At the PBEsol level, NbAs (#109) (remark: doubtful) shows an elastic constant C44 of 50.16 GPa, a Poisson's ratio from the Hill-averaged bulk and shear moduli of 0.319, a longitudinal wave speed c_L in a polycrystal of 5.818 km s⁻¹, a polycrystalline transverse sound velocity of 2.998 km s⁻¹ and an elastic Debye temperature θ_D of 387.8 K. In experiments on it, the Debye temperature is 450 K (Weyl semimetal phase, single crystal, calorimetric, thermal relaxation calorimetry).
According to r2SCAN, FeScLa2O6 (#148) (at 5 GPa) (remark: doubtful: the run may have ended in a false, metastable or unconverged electronic or spin state) has a largest local magnetic moment (spin contribution) of 2.724 μ_B.
At the EAM (force field) level, Al3Cu2Pt (#42) (at 1.5 GPa) shows a cell volume per atom of 14.5 Å³/atom.
At the PBEsol level, InGa2AlP4 (P-4m2) (+1.5% uniaxial strain along [001]) shows an E_strained − E_unstrained of 1.214 meV per atom and a uniaxial stress σ (positive in tension) of 1.276 GPa.
At the PBE level, InBN2 (#160) (at 8 GPa) shows a lattice constant a of 3.030 Å, a cell parameter along the c axis of 15.52 Å, a ρ of 6.206 g cm⁻³, an average distance from each atom to its closest neighbor of 1.694 Å, a shortest In–neighbor distance in the first coordination shell of 2.064 Å and a largest In–ligand distance in the first coordination shell of 2.113 Å.
According to MS2, BiPb2NbO6 (Pmm2) has a cell volume per atom of 16.8 Å³/atom.
At the PET-MAD-S 1.6 (machine-learned potential) level, Al10MoW (#149) (remark: without LO-TO splitting) shows a highest Γ-point phonon frequency of 405 cm^-1.
At the LDA level, In3AlO6 (#155) (R3 order with 38% unlike pairs) shows an electron effective mass m* of 0.22 m₀.
According to PBE, Ta3ZrGe4 (#25) has a ρ of 10.86 g cm⁻³, an average distance from each atom to its closest neighbor of 2.750 Å, a lattice constant a of 3.167 Å, a lattice constant b of 8.494 Å, a cell parameter along the c axis of 5.256 Å and a Ge-site bond length averaged over the 10 nearest neighbours of 2.895 Å.
At the PBEsol level, spinel Cr2HgS4 (-2% uniaxial strain along [110]) shows an average DOS within approximately ±0.4 eV of the Fermi level of 0.242 states/eV per atom, a spin polarisation near the Fermi level of 86.05 %, a largest local magnetic moment (spin contribution) of 2.862 μ_B, an E_strained − E_unstrained of 2.217 meV per atom and a uniaxial stress σ (positive in tension) of -1.766 GPa. Measurements on unstrained Cr2HgS4 (Fd-3m) find an ordered moment of 2.71 μB (for Cr, 4.2 K).
At the r2SCAN level, WAsBr (#187) shows an average DOS within approximately ±0.2 eV of the Fermi level of 0.685 states/eV per atom.
According to RPBE, CoCuCr4O8 (F-43m) (remark: not the ground state; doubtful) has an average DOS within approximately ±0.4 eV of the Fermi level of 0.379 states/eV per atom and a spin polarisation near the Fermi level of 81.10 %.
According to MS2, ZrPbO3 (#99) has a theoretical minimum direct band gap of 2.627 eV.
At the PBEsol level, InScO3 (#148) shows a theoretical electronic band gap of 2.96 eV.
According to LAK, a sheet of Sn2SSe has an ionisation energy of 4.25 eV.
At the HSE06 level, hexagonal La2O3 (-4.5% biaxial strain in the (11-20) plane) shows a theoretical minimum direct band gap of 5.390 eV. As measured, La2O3 (C-form, Ia-3) has an optical gap of 5.6 eV (film, onset of strong absorption, UV absorption edge).